1. LuNi2Si2 (I4/mmm), lattice fixed to that of LuPt2Si2: r2SCAN density of electronic states g(E) within roughly 0.2 eV on either side of the Fermi level 0.598 states/eV per atom
2. Ge2CSe6 (C222), at 4.5 GPa: PBE average volume per atom 27.6 Å³/atom
3. Fe (Fm-3m): LAK (remark: doubtful) average volume per atom 10.4 Å³/atom; vs experimental value: Fe (Im-3m): volume = 11.73 Å³/atom (diffraction)
4. ordered CsTa0.5Nb0.5O3 (Pmm2): SevenNet-l3i5 (machine-learned potential) average volume per atom 18.8 Å³/atom
5. Rb2Ni3S4 (Fmmm): PBEsol average volume per atom 21.6 Å³/atom
6. WSi3O8 (C2): PBE formation energy per atom -2.43 eV/atom
7. CuAu-ordered GaSb0.5As0.5 (P-4m2), strained +2.25% in shear between [110] and [001]: PBE mean NN distance 2.557 Å, shortest bond length from Ga to its first coordination sphere 2.527 Å, largest Ga–ligand distance in the first coordination shell 2.661 Å
8. Zr2NbO6 (P-3m1), +2% biaxial strain in the (0001) plane: PBE density of electronic states g(E) within roughly 0.2 eV on either side of the Fermi level 0.662 states/eV per atom, average in-plane stress (tensile positive) 4.937 GPa
9. TiNiSi4 (F222): LDA (VWN) density of electronic states g(E) within roughly 0.2 eV on either side of the Fermi level 0.568 states/eV per atom
10. Hf2SnPtS8 (P2/m), -0.8% uniaxial strain parallel to [100]: revPBE hole effective mass (harmonic mean over directions) 0.669 mₑ
11. CsSnIBr2 perovskite (P4/mmm): GW (G₀W₀@PBE) calculated smallest direct gap 0.961 eV; vs experimental value: CsSnIBr2 (alloy, Pm-3m): band gap = 1.62 eV (diffuse reflectance)
12. IrSn2 (Fm-3m), P = 3 GPa: r2SCAN (remark: without LO-TO splitting) top zone-centre optical mode 157 1/cm
13. MnB4 (Immm), antiferromagnetic order between adjacent (001) planes: PBE maximum atom-resolved spin moment 0.733 μ_B
14. SnAlS2F (P4/mmm): revPBE average volume per atom 17.8 Å³/atom
15. MgCu3O4 (P-43m): vdW-DF-cx average volume per atom 11.5 Å³/atom
16. SnSTe (P3m1), under uniaxial strain of +3% in the [0001] direction, other dimensions fixed: r2SCAN density of electronic states g(E) within roughly 0.4 eV on either side of the Fermi level 0.268 states/eV per atom